Calculated properties

r²SCAN gives AgAu₂TeSe₃I (space group No. 8) (+3% uniaxial strain along [001]) a lattice constant a of 9.856 Å, a lattice constant b of 8.372 Å, a lattice constant c of 5.800 Å, a density of 6.984 g/cm³, a mean distance to the nearest neighbour of 2.554 Å and a shortest distance from Au to its first shell of neighbours of 2.461 Å.
GGA-PBEsol predicts that La2Hf2O7 (space group C2/m) has a shear modulus (Hill average) of 24.71 GPa, a Young's modulus (Hill average) of 68.78 GPa, a highest zone-centre vibration of the computed cell of 789.0 cm⁻¹, a Poisson's ratio (Hill average) of 0.392, a longitudinal speed of sound in a polycrystal of 4.676 km/s and a transverse speed of sound in a polycrystal of 1.973 km/s.
LDA predicts that Ga₃P₂Sb (space group No. 119) has a computed smallest direct gap of 0.328 eV. Experimentally, Ga3P2Sb (alloy, F-43m) has a band gap of 1.7 eV (film, spectroscopic ellipsometry).
GGA-PBEsol gives BaSrZnP2 (space group Cmc21) a hole mass (harmonic mean over directions) of 0.338 m_e, a shear modulus (Hill average) of 29.18 GPa, a Young's modulus (Hill average) of 72.97 GPa, a Poisson's ratio (Hill average) of 0.250 and a longitudinal speed of sound in a polycrystal of 4.400 km/s.
MACE-MPA-0 (machine-learned potential) gives KBa₂AgBr₆ (space group No. 146) a lowest optical phonon at the zone centre (negative if imaginary) of 35.96 cm⁻¹.
PET-OMAD-S (machine-learned potential) gives CaMg₂WO₆ (space group No. 146) a bulk modulus of 128 GPa.
r²SCAN predicts that LaLiBi2 (space group P4/nmm) (on the lattice of LaPdBi2) has a lowest optical phonon at the zone centre (negative if imaginary) of 46.57 cm⁻¹.
LDA gives Pb₃SnS₄ (space group No. 166) (+2.4% biaxial strain in the (0001) plane) an energy relative to the unstrained cell of 7.853 meV/atom and a mean in-plane stress, positive in tension of 2.123 GPa.
HSE06 predicts that MoNiGa (space group No. 107) has a volume of 13.1 Å³/atom.
r2SCAN+D3(BJ) predicts that Sc₂SiGeSe₆ (space group No. 146) (-1.5% biaxial strain in the (0001) plane) (remark: without LO-TO splitting) has a highest zone-center phonon frequency of 468 cm-1.
GGA-PBEsol gives NaCaLaBr₆ (space group No. 143) (remark: without LO-TO splitting) a highest zone-center phonon frequency of 147 cm-1.
SevenNet-l3i5 (machine-learned potential) predicts that BaCdCu₂Zn (space group No. 119) has a volume of 22.4 Å³/atom.